According to GFN1-xTB (tight binding), orthorhombic In2Al2NP3 [Amm2] (remark: without LO-TO splitting) has an ω_max(Γ) of 396 cm-1.
At the PET-OMat-S (machine-learned potential) level, TaPd2Al [P4/mmm] (+2% biaxial strain in the (001) plane) (remark: without LO-TO splitting) shows an ω_max(Γ) of 279 cm-1.
According to SevenNet-l3i5 (machine-learned potential), Ga2Al3P3Sb2 [R3m] (remark: without LO-TO splitting) has an ω_max(Γ) of 392 cm-1.
At the r2SCAN+D3(BJ) level, rhombohedral RaGa2H6 [R3m] (remark: without LO-TO splitting) shows an ω_max(Γ) of 1829 cm-1.
At the r2SCAN+D4 level, orthorhombic CsCuSe [Cmcm] (remark: without LO-TO splitting) shows an ω_max(Γ) of 334 cm-1.
According to PET-OMAD-S (machine-learned potential), monoclinic BaSnS3 [C2/m] (remark: without LO-TO splitting) has an ω_max(Γ) of 339 cm-1.
According to r2SCAN meta-GGA, In5Ga2P5As2 [R3m] (at 3 GPa) (remark: without LO-TO splitting) has an ω_max(Γ) of 383 cm-1.
According to PET-OMat-S (machine-learned potential), rhombohedral TaW2N3 [R32] (remark: without LO-TO splitting) has an ω_max(Γ) of 517 cm-1.
At the PET-OMAD-S (machine-learned potential) level, BaMg2AgSi [I4mm] (remark: without LO-TO splitting) shows an ω_max(Γ) of 269 cm-1.
At the PET-OMat-S (machine-learned potential) level, rhombohedral Zr2GaC [R3m] (remark: without LO-TO splitting) shows an ω_max(Γ) of 568 cm-1.
At the SOGGA level, tetragonal FePd3Al4 [P4/mmm] (remark: without LO-TO splitting) shows an ω_max(Γ) of 393 cm-1.
At the PET-OMat-S+D3(BJ) (machine-learned potential) level, hexagonal ordered Rb2NaAs0.5P0.5 [P-6m2] (remark: without LO-TO splitting) shows an ω_max(Γ) of 164 cm-1.
Experimentally, unstrained NiMoO4 (P2/c) has a highest zone-centre phonon of 852 cm⁻¹ (polycrystal, 295 K, Raman spectroscopy). At the DFT (PBEsol) level, wolframite-type NiMoO4 (-1% biaxial strain parallel to (010)) (remark: not the ground state; without LO-TO splitting) shows an ω_max(Γ) of 795 cm-1.
At the SevenNet-l3i5 (machine-learned potential) level, tetragonal MgLiCuSnS4 [I-4] (remark: without LO-TO splitting) shows an ω_max(Γ) of 357 cm-1.
According to MACE-MPA-0 (machine-learned potential), monoclinic TaV2N [C2/m] (remark: without LO-TO splitting) has an ω_max(Γ) of 483 cm-1.
According to r2SCAN meta-GGA, rhombohedral Ti4W [R-3m] (remark: without LO-TO splitting) has an ω_max(Γ) of 253 cm-1.
Measurements on LaNbO4 (C2/c) find a highest zone-centre phonon of 803 cm⁻¹ (at room temperature, by Raman spectroscopy, on a polycrystal). According to DFT (PBEsol), scheelite LaNbO4 (+0.8% biaxial strain parallel to (001)) (remark: without LO-TO splitting) has an ω_max(Γ) of 787 cm-1.
According to r2SCAN meta-GGA, rhombohedral Zn3In2O6 [R3m] ((0001) biaxial strain, ε∥ = +3%, ε⊥ = 0) (remark: without LO-TO splitting) has an ω_max(Γ) of 620 cm-1.
According to BEEF-vdW, orthorhombic ordered In0.75Al0.25As0.5Sb0.5 [Cmm2] (uniaxially strained by -1% along [010]) (remark: without LO-TO splitting) has an ω_max(Γ) of 292 cm-1.
According to PET-OMAD-S+D3(BJ) (machine-learned potential), rhombohedral CuF3 [R-3c] (+2.4% biaxial strain parallel to (10-10)) (remark: without LO-TO splitting) has an ω_max(Γ) of 557 cm-1.
According to r2SCAN+D3(BJ), rhombohedral Lu2PbCl2 [R-3m] (remark: without LO-TO splitting) has an ω_max(Γ) of 207 cm-1.
According to DFT (PBEsol), orthorhombic Ti2NiB2 [Cmmm] (remark: without LO-TO splitting) has an ω_max(Γ) of 844 cm-1.
According to DFT (PBEsol), monoclinic Mg2CdHgZn2Te6 [P2] ((001) biaxial strain, ε∥ = +2.4%, ε⊥ = 0) (remark: without LO-TO splitting) has an ω_max(Γ) of 244 cm-1.
According to SevenNet-0 (machine-learned potential), NiGaO3 [P63/mmc] (-1% biaxial strain in the (11-20) plane) (remark: without LO-TO splitting) has an ω_max(Γ) of 581 cm-1.